DFT results

- gray antimony (Sb): r²SCAN ω_max(Γ) of the simulation cell 161.0 cm^-1
- CuPt-type In0.5Ga0.5P, under biaxial strain of +3% in the (10-10) plane, other dimensions fixed: r²SCAN mean distance to the closest neighbouring atom 2.451 Å, shortest In–neighbor distance in the first coordination shell 2.536 Å, longest center-to-vertex distance in the In coordination polyhedron 2.622 Å
- CaMg2Zn3 (P4/mmm): DFT-LDA (remark: doubtful: it includes the strain energy of another functional's geometry) formation energy per atom -0.12 eV per atom
- Fr2SeS2 (Cmc21): rMS-RPBEl hole effective mass mh* harmonically averaged over directions 5.181 mₑ, Fr2Se3–Fr2S3 mixing energy (Cmc21 endmembers as reference) 4.699 meV per atom
- Mg2Hg2S2SeTe (Cm): PBEsol+D3(BJ) theoretical energy gap 0.45 eV
- LaSeO3F (P-1): r²SCAN formation energy per atom -2.54 eV per atom
- YGa (Cmcm): rev-vdW-DF2 DOS within ~0.2 eV of EF 0.852 states/eV per atom, ⟨vF⟩ 2.862 10⁵ m/s
- YAlTe2 (Pm): HSE atomic volume 26.3 Å^3/atom
- CoCd3O4 (Pmmm): r²SCAN (remark: doubtful: the run may have ended in a false, metastable or unconverged electronic or spin state) DOS within ~0.4 eV of EF 0.298 states/eV per atom, ω_max(Γ) of the simulation cell 498.0 cm^-1
- zirconium diselenide (Pbca): HSE theoretical smallest direct gap 1.280 eV [experiment: ZrSe2 (P-3m1): smallest direct gap = 1.61 eV]
- Ag3LiS2 (R-3m): GGA-PBEsol C44 3.90 GPa
- AgGaSe2O8 (C2/m): MACE-MPA-0 (machine-learned potential) atomic volume 15.1 Å^3/atom